DFT results

With HSE03, we obtain for a (010)-oriented γ-aluminum trihydride surface (3.7 Å thin film) a calculated lowest direct bandgap of 4.184 eV. As measured, bulk AlH3 (R-3c) has an optical gap of 3.72 eV (powder, UV-vis diffuse reflectance absorption edge).

With PBEsol, we obtain for Zn₄Te₃S (P-43m) a max. Γ phonon freq. (computed cell) of 292.8 cm⁻¹ and a ΔE_mix vs. F-43m ZnTe and F-43m ZnS of 42.17 meV per atom.

Calculations on fluorite-type niobium dihydride with BLYP yield a N(E) within ~0.4 eV of EF of 0.372 states/eV per atom.

Calculations on a (110)-oriented B2 ScRh surface (11.3 Å thin film) with r2SCAN yield an electron work function of 4.0 eV.

Calculations on an In substitutional on Si (site 5 of 5) in GeSi₅N₈ (Pm) (sublattice concentration 1/15) with PBE yield a unit-cell parameter a of 7.874 Å, a unit cell dimension b of 2.998 Å, a c-axis lattice parameter of 7.848 Å, an average distance from the dopant site to its 4 nearest neighbors of 2.040 Å and a change in cell volume per atom of 3.222 %.

With PBEsol, we obtain for Ga substituting for Si in CrB-type CaSi (Cmcm) (1 in 16) a substitution energy of 0.1 eV.

Calculations on a neutral vacant S site (site 2 of 4) in MoSSe (P3m1) (36-atom cell, μi = μi(pure element)) with PBE+rVV10L (remark: doubtful: it includes the strain energy of another functional's geometry) yield a defect formation enthalpy ΔHf of 3.1 eV.

With PBE, we obtain for a (100)-oriented surface of hafnium germanate (HfGeO₄) (Cmmm) (16.5 Å thin film) an EA of 6.8 eV.

With PET-OMat-S (machine-learned potential), we obtain for the (110) surface of InTe (Fm-3m) (15.6 Å film) a surface energy per unit area of 0.2 J/m^2.

With LDA, we obtain for a neutral vacant N site (site 1 of 2) in beta-niobium subnitride (P-31m) (N-rich case, periodic cell with 27 atoms) (remark: doubtful: it includes the strain energy of another functional's geometry) a defect formation enthalpy ΔHf of 4.7 eV.

With PBE, we obtain for a (11-20)-oriented Cd₂MgSeTe₂ surface (P3m1) (9.1 Å thin film) a surface energy per unit area of 0.2 J/m^2.

With LDA, we obtain for a (001)-oriented surface of gadolinium monoantimonide (GdSb) (Fm-3m) (15.3 Å thin film) a surface energy per unit area of 0.7 J/m^2.

With PBEsol, we obtain for iridium monosilicide (IrSi) (P2₁3) a V/N of 13 Å³/atom. In experiments on IrSi (Pnma), the volume is 13.99 Å³/atom (diffraction).

With PBE+D3(BJ), we obtain for the (110) surface of CsCl-type CsI (Pm-3m) (12.7 Å film) (remark: doubtful: it includes the strain energy of another functional's geometry) a surface energy per unit area of 0.2 J/m^2.

Calculations on a (100)-oriented surface of zinc metasilicate (ZnSiO₃) (C2/m) (5.9 Å thin film) with PBE yield an EA of 4.1 eV.

With revTPSS, we obtain for Sr2ZrRuO6 (I4/m) a N(E) within ~0.4 eV of EF of 0.257 states/eV per atom, a spin polarization near EF of -79.78 % and a maximum atom-resolved spin moment of 1.427 Bohr magnetons.